Crystal	Space group	Case	experiment	Method	Remark	Result
NbSnSeS<sub>3</sub>	Pm, no. 6	2D slab, 2 ML	-	LDA	-	theoretical band gap 0.00 eV
SiO2	Pna21	(100) surface, 10.2 Å film	SiO2 (phase not stated): mean surface energy 0.2577 J/m² (powder, filler surface in air, sum of dispersion and polar components, gravimetric wetting measurement)	revPBE	doubtful: it includes the strain energy of another functional's geometry	surface energy 1.84 J/m2
fluorite strontium fluoride	-	-	-	HSE06@PBE	-	theoretical band gap 9.40 eV
ordered Ga<sub>0.5</sub>Al<sub>0.5</sub>P	P3m1, no. 156	phosphorus-site oxygen (OP) (next to 3 Al and 1 Ga), site fraction 1/18	-	PBEsol	-	substitution energy -1.83 eV
NbWSe<sub>2</sub>Te<sub>2</sub>	P3m1, no. 156	tungsten-site indium (InW), site fraction 1/4	-	PBE	doubtful: it includes the strain energy of another functional's geometry	substitution energy 2.39 eV
ordered In<sub>0.5</sub>Al<sub>0.5</sub>Sb (11-20) surface	P3m1, no. 156	t<sub>film</sub> = 8.9 Å	-	HSE06@PBE	-	electron affinity 3.66 eV
SnPtS<sub>4</sub>	C2/m, no. 12	-	-	PBEsol	-	electron effective mass 0.91 m_e
cobalt monogermanide	-	(100) thin film, thickness of about 11 Å, with substitution of the outermost Co by Pt	-	r2SCAN	-	work function 5.11 eV
MgZn3O4	P3m1	-	MgZn3O4 (alloy, P63mc): band gap 3.83 eV (film, optical absorption)	HSE06@PBE	-	theoretical smallest direct gap 2.997 eV
TaMn<sub>2</sub> (10-10) surface	P6<sub>3</sub>/mmc, no. 194	t<sub>film</sub> = 4.1 Å	-	r2SCAN	doubtful	density of states within about 0.2 eV of the Fermi level 1.973 states/eV per atom
Mg<sub>2</sub>TiGeO<sub>6</sub>	R3, no. 146	germanium-site silicon (SiGe), site fraction 1/4	-	PET-OMat-S (machine-learned potential)	-	substitution energy -2.78 eV
PtSTe	P-3m1, no. 164	tellurium-site antimony (SbTe), site fraction 1/8	-	rev-vdW-DF2	-	substitution energy 0.07 eV
CuTiSn	P6<sub>3</sub>mc, no. 186	-	-	PBE	doubtful	density of states within about 0.2 eV of the Fermi level 0.555 states/eV per atom
hexagonal cadmium sulfide (11-20) surface	-	t<sub>film</sub> = 4.1 Å	CdS (P63mc): ionisation energy 7.21 eV	PBE0@PBE	-	ionization potential 7.18 eV
Cs<sub>2</sub>PbCdBr<sub>6</sub>	P4/mmm, no. 123	-	-	PET-OMat-S (machine-learned potential)	-	volume 39.3 Å³/atom
Ta<sub>2</sub>CS (11-20) surface	R-3m, no. 166	t<sub>film</sub> = 11.3 Å	-	PBE	doubtful: it includes the strain energy of another functional's geometry	surface energy 2.05 J/m2